1. lead hafnate [No. 87]: mBJ computed energy gap 3.55 eV [observed: PbHfO3 (perovskite, Pbam): band gap = 3.4 eV (optical measurement)]
2. RuNbGe [No. 187]: PET-OMAD-S (machine-learned potential) lowest q = 0 optical phonon frequency ν_opt (minus sign if imaginary) 84.82 cm⁻¹
3. carbon disulfide [No. 64], under 3 GPa: DFT-LDA directionally averaged hole effective mass (harmonic mean) 0.739 m_0
4. Al₄N₂PSb [No. 8]: r²SCAN+rVV10 mean density of states in a window of roughly ±0.2 eV centred on EF 0.193 states/eV per atom
5. IrFe₂B₃ [No. 155]: r²SCAN bulk modulus K 311 GPa
6. PtSe2 [P21/c]: SCAN computed direct gap Eg,dir 1.407 eV
7. Hg₂CdS₂Se [No. 160]: r²SCAN+D4 (remark: doubtful: the gap is so narrow that the bands may be crossed or inverted) computed direct gap Eg,dir 0.067 eV
8. Os₂Y [No. 227]: PBEsol+U computed energy gap 0.00 eV [observed: Os2Y (P63/mmc): band gap = 0 eV (a metal, no gap)]
9. Al₂ScLaO₆ [No. 164]: GGA-PBEsol average electron effective mass 0.41 m_0
10. ZnNi₈ [No. 139]: MACE-MPA-0 (machine-learned potential) lowest q = 0 optical phonon frequency ν_opt (minus sign if imaginary) 152.9 cm⁻¹
11. Al₃Ru₃WTi [No. 25]: HSE (remark: doubtful: it includes the strain energy of another functional's geometry) heat of formation -0.38 eV per atom
12. ScSbTe [No. 129]: r²SCAN C44 19.40 GPa, ν_VRH 0.299, polycrystalline longitudinal sound velocity 4.171 km/s, vt (polycrystal) 2.235 km/s, Debye characteristic temperature from elastic data 252.3 K
13. PbZnCu₂S₂Se₂ [No. 42]: DFT-LDA heat of formation -0.31 eV per atom
14. HgAsP [No. 156]: vdW-DF3-opt1 heat of formation 0.08 eV per atom
15. Pt₇Sb [No. 225]: rSCAN (remark: doubtful: it includes the strain energy of another functional's geometry) heat of formation -0.11 eV per atom
16. Na₂FeC₅N₆H₄O₃ [No. 58], biaxial ε∥ = -3%, (001) plane: HSE average electron effective mass 9.24 m_0